formula, symmetry, case, theory, remark, result, measured
Ru5Ni5IrCo, Imm2, -, PBEsol, -, net magnetic moment μ 0.18 μB per atom, -
RbK₃Cl₈, P1, -, PBEsol, -, formation energy from the elements -1.38 eV per atom, -
Cd₂Zn₃S₅, Cm, "Sb_S (next to 4 Zn), 1-in-15 replacement", HSE06, -, computed gap between the highest occupied and lowest unoccupied levels 0.000 eV, -
Ga₃NAsSb(100), Imm2, 5.6 Å thick film, r2SCAN, -, mean nearest-neighbor separation 2.245 angstrom; film thickness measured between the outermost atomic centers 4.866 angstrom; minimum nearest-neighbour distance 1.930 angstrom, -
L12 Pt₃Al(311), -, 5.8 Å thick film, PBEsol, -, density of states within about 0.2 eV of the Fermi energy 0.667 states/eV per atom, -
L10 CoPt, P4/mmm, -, mBEEF, -, density of states within about 0.4 eV of the Fermi energy 0.827 states/eV per atom; spin polarization ratio near the Fermi energy -62.75 %; largest local spin magnetic moment μ_spin 2.170 μ_B, "ordered moment 1.7 μB (for Co, on a powder)"
kononovite (NaMgSO₄F), -, "neutral Mg_S, supercell size: 32 atoms, reference: pure elements", HSE06, doubtful: it includes the strain energy of another functional's geometry, ΔE_f 7.24 eV, -
ScPtGa, P-6m2, "neutral Ga vacancy, 36-atom cell", PBEsol, -, density of states within about 0.4 eV of the Fermi energy 0.650 states/eV per atom, -